Compound & Symmetry & System & Theory & Result & observed \\
\hline
Bi$_{4}$Mn$_{4}$Ti$_{5}$ & R3m & - & GGA-PBE & net magnetic moment 0.29 μB/atom & - \\
TiNbAlC & P-3m1 & -1.2% uniaxial strain along [1-100] & GGA-PBEsol & energy relative to the unstrained cell 1.972 meV/atom; uniaxial stress, positive in tension -3.667 GPa & - \\
HfO$_{4}$V & P$\bar{4}$m2 & - & GGA-PBE & formation energy -2.76 eV/atom & - \\
rhombohedral ordered Zn$_{0.5}$Cd$_{0.5}$Ga$_{0.5}$Al$_{1.5}$O$_4$ & R3m & - & AM05 & hole mass (harmonic mean over directions) 0.979 m_e & - \\
AlAs$_{2}$In$_{3}$Sb$_{2}$ & C2 & under biaxial strain of -0.8% in the (100) plane & r²SCAN & calculated smallest direct gap 0.536 eV & - \\
AlMn$_{2}$Nb & Fm$\bar{3}$m & in the VMn$_{2}$Al lattice & GGA-PBE & density of states within about 0.2 eV of the Fermi level 0.734 states/eV per atom; mean Fermi velocity 2.518 10⁵ m/s; spin polarisation near the Fermi level -86.49 %; largest spin moment on one atom 1.122 μB; Drude plasma energy (mean over directions) 3.296 eV; resistivity times mean free path, ρλ (mean over directions) 12.90 10⁻¹⁶ Ω m² & - \\
Hf$_{2}$LaNaO$_{6}$ & Amm2 & - & GGA-PBEsol & volume 13.5 Å³/atom & - \\
cubic perovskite CaF$_{3}$Rb & - & - & HSEsol & calculated smallest direct gap 8.693 eV & band gap = 10.9 eV \\